Computed values

Formula; Space group; Case; measured; Functional; Remark; Result
hexagonal Zn2Mo3O8; P6_3mc; cell and ions relaxed in r2SCAN+U; smallest direct gap = 1.9 eV (single crystal, photoelectrochemical photocurrent spectrum); mTASK; -; calculated least direct gap 2.19 eV
uvarovite garnet Ca3Cr2Si3O12; -; -; shear modulus = 92 GPa (uvarovite garnet), C11 = 304 GPa (uvarovite, garnet, single crystal, 298 K), C12 = 91 GPa (uvarovite, garnet, single crystal, 298 K); B3LYP; -; "isotropic shear modulus 94.0 GPa; isotropic Young's modulus 234 GPa; isotropic Poisson's ratio 0.245; elastic constant C11 298 GPa; elastic constant C12 80.7 GPa; elastic constant C13 80.7 GPa"
zircon-type YCrO4; -; -; -; hybrid DFT (HSE06); in its own antiferromagnetic order; net moment 0.0 μB per atom
CaSiN2; Pbca; -; -; PBE+D3; -; energy of formation -1.4 eV per atom
double perovskite Ba2EuSbO6; -; -; -; r2SCAN+D4; -; calculated band gap 0.4 eV
C15 HfZn2; Fd-3m; -; -; BLYP; -; spin moment of Hf 0.34 μB
MoI2; Cmce; -; formation enthalpy = -105 kJ/mol; MACE-MPA-0 (a learned potential that was trained on PBE), at its own relaxed structure and not DFT's; -; energy of formation -0.4 eV per atom
monoclinic NaNiO2; -; -; -; rev-vdW-DF2; -; "elastic constant C33 195 GPa; elastic constant C44 67.6 GPa; elastic constant C66 79.9 GPa"